We ran HSE03 on triclinic Ge3Si in P-1, No. 2 and found that its calculated largest energy gap near the Fermi level is 0.870 eV and its calculated electronic gap between occupied and empty levels is 0.870 eV.
We ran DFT-PBEsol on a (110) slab of tetragonal Rb4HCl3 in P4/mmm, No. 123 (6.5 Å film) and found that its vertical distance between the film's topmost and bottommost nuclei is 3.267 Å and its shortest interatomic contact is 2.825 Å.
When a (001) slab of tetragonal Li2AgSn2 in I4_1/amd, No. 141 (19.8 Å film) is calculated with DFT (LDA) (remark: doubtful: it includes the strain energy of another functional's geometry), the surface energy σ is 1.16 J m⁻².
When the (010) surface of Ta2O5 in Pmmn (6.6 Å film) is calculated with DFT-PBE, the surface energy σ is 0.63 J m⁻².
We ran DFT (LDA) on a sheet of TlI in Cmcm (4 layers) and found that its calculated Eg^dir is 1.980 eV. Experiment gives bulk TlI (Cmcm) a band gap of 2.87 eV (single crystal, 2 K, polarised reflectance).
We ran DFT-PBE on the (010) surface of Pt2GeSi in Pmc21 (18.3 Å film) and found that its DOS within ~0.2 eV of EF is 0.412 states/eV per atom.
When a (0001) slab of A-La2O3 (18.1 Å film) is calculated with HSE06@PBE, the calculated energy gap is 5.62 eV. In experiments on bulk La2O3 (hexagonal, P-3m1), the band gap is 5.8 eV.
When a (11-20) slab of rhombohedral In5N2P3 in R3m, No. 160 (3.9 Å film) is calculated with DFT-r2SCAN, the ionization potential is 5.61 eV.
When orthorhombic Zr2SO3 in Pmn2_1, No. 31 is calculated with SevenNet-l3i5 (machine-learned potential), the E_f is -2.65 eV atom⁻¹.
We ran SevenNet-0 (machine-learned potential) on rhombohedral CoNiSi4 in R-3m, No. 166 and found that its cell volume per atom is 13.1 Å3/atom.
We ran DFT (LDA) on neutral Ge_{Sn} in orthorhombic SnGe7 in Pmm2, No. 25 (32-atom cell, Sn-rich) (remark: doubtful: it includes the strain energy of another functional's geometry) and found that its formation enthalpy is 0.05 eV.
We ran DFT (LDA) on the (110) surface of HfSiO4 in F-43m (5.8 Å film) (remark: doubtful: it includes the strain energy of another functional's geometry) and found that its surface energy σ is 1.68 J m⁻².
We ran DFT-PBE on neutral V_{Si} (site 3 of 3) in open-framework Si (Si24) (36-atom cell) and found that its avg. 1NN radial relaxation around the defect (+ outward, − inward) is -0.129 Å and its largest atomic shift in the host crystal is 0.493 Å.
We ran LAK on monoclinic Sc2TiSiO7 in Cm, No. 8 (remark: doubtful: it includes the strain energy of another functional's geometry) and found that its excess enthalpy over a mechanical mixture of C2/m Sc2Si2O7 and C2/m Sc2Ti2O7 is 12.02 meV atom⁻¹.
When In2GaB3N3P3 in P31m is calculated with PET-OMat-S+D3(BJ) (machine-learned potential), the C44 is 57.54 GPa and the highest phonon frequency at q = 0 for the cell used in the calculation is 921.5 1/cm.
We ran PET-OMAD-S (machine-learned potential) on trigonal Ga2NP in P3m1, No. 156 and found that its cell volume per atom is 15.5 Å3/atom.